First-principles data

formula & space group & case & theory & V/N [Å^3/atom] & experimental value \\
\hline
tetragonal AlGa$_{3}$Ca & I4mm & at 2 GPa & r²SCAN+D3(BJ)+SOC & 19.2 & - \\
monoclinic HgPbSTe & Cm & - & DFT-r2SCAN & 29.7 & - \\
VNi & P21/m & +0.8% uniaxial strain along [010] & r²SCAN+rVV10 & 11.6 & - \\
MgCdSSe & R3m & - & DFT (LDA) & 24.4 & - \\
trigonal Ti$_{3}$C$_{2}$ & P$\bar{3}$m1 & - & vdW-DF3-opt2 & 11.9 & - \\
rhombohedral Lu$_{2}$C$_{3}$N$_{6}$ & R$\bar{3}$c & under uniaxial strain of -0.8% in the [1$\bar{1}$00] direction & PET-OMAD-S (machine-learned potential) & 14.8 & unstrained Lu2C3N6 (R-3c): volume = 15.13 Å³/atom (293 K, diffraction) \\
tetragonal Ga$_{2}$MgGe$_{2}$ & I4/mmm & - & DFT-r2SCAN & 20.3 & - \\
cubic SnSrCs$_{2}$Cl$_{6}$ & Fm$\bar{3}$m & - & DFT-HSE06 & 36.3 & - \\
CsHF & C2/m & -1.5% uniaxial strain along [100] & PET-OMAD-S (machine-learned potential) & 22.3 & - \\
orthorhombic WHfSi & Ima2 & - & DFT-PBEsol & 16.0 & - \\
ScInN2 & R-3m & - & DFT (LDA) & 11.5 & - \\
monoclinic Cd$_{4}$SSe$_{3}$ & Pm & (001) biaxial strain, ε = -0.8% & PET-OMat-S (machine-learned potential) & 28.7 & - \\